First-principles data

r2SCAN+U gives NiRuF6 [R-3, rhombohedral] a mean atomic volume of 12.1 Å³ per atom.
r2SCAN predicts that Ni3Bi2Te2 [R-3c, rhombohedral] has a mean atomic volume of 20.9 Å³ per atom.
PBE predicts that TlBOF2 [Pnma, orthorhombic] has a mean atomic volume of 15.6 Å³ per atom.
PBE gives LiCrVF6 [P-31c, trigonal] a mean atomic volume of 11.1 Å³ per atom.
r2SCAN gives TaCo2Ir [I4/mmm, tetragonal] a mean atomic volume of 13.3 Å³ per atom.
r2SCAN+rVV10 predicts that NaZnAs [P6_3/mmc, hexagonal] has a mean atomic volume of 21.2 Å³ per atom.
r2SCAN+D4 gives rhombohedral BiI3 a mean atomic volume of 44.2 Å³ per atom. Experimentally, it has a volume of 42.23 Å³/atom (diffraction).
r2SCAN+rVV10 predicts that Mg2SBr2 [R-3m, rhombohedral] has a mean atomic volume of 22.6 Å³ per atom.
PBE predicts that LuZrNS [R3m, rhombohedral] has a mean atomic volume of 15.6 Å³ per atom.
r2SCAN+D4 predicts that PtS2Cl6 [P-1, triclinic] has a mean atomic volume of 25.3 Å³ per atom.
r2SCAN gives Sr2LaFe2O7 [I4/mmm, tetragonal] a mean atomic volume of 12.6 Å³ per atom.
r2SCAN predicts that VWC2 [P6_3/mmc, hexagonal] has a mean atomic volume of 10.0 Å³ per atom.
PBE gives TlHg3O2F3 [Cm, monoclinic] a mean atomic volume of 20.3 Å³ per atom.
r2SCAN gives CsCoS2 [Cmcm] a mean atomic volume of 26.5 Å³ per atom.
r2SCAN gives TiNiB [Pnma, orthorhombic] a mean atomic volume of 10.3 Å³ per atom.
r2SCAN+rVV10 gives La3SbO3 [C2/m, monoclinic] a mean atomic volume of 21.9 Å³ per atom. When it is measured, the volume is 22.02 Å³/atom (293 K, diffraction).
r2SCAN+rVV10 predicts that Li2Si2Se5 [P21] has a mean atomic volume of 23.3 Å³ per atom.
r2SCAN+D4 predicts that (N2)(S8)2(NS4Cl)(AsCl3) [P1, triclinic] has a mean atomic volume of 27.2 Å³ per atom.
vdW-DF3-opt2 gives SbSiTe3 [R-3] a mean atomic volume of 31.9 Å³ per atom.
PBE gives Ti9Sn2B4S5 [P3m1, trigonal] (spin polarisation off) a mean atomic volume of 13.8 Å³ per atom.
PBE gives Na2NiTe [Cmcm, orthorhombic] a mean atomic volume of 23.8 Å³ per atom.
PBE gives Li2EuCu2Ge2 [R-3m, rhombohedral] a mean atomic volume of 17.7 Å³ per atom.
r2SCAN predicts that U2PN2 [P-3m1, trigonal] has a mean atomic volume of 16.5 Å³ per atom.
r2SCAN+rVV10 gives LiMgAs [P4/nmm, tetragonal] a mean atomic volume of 19.8 Å³ per atom.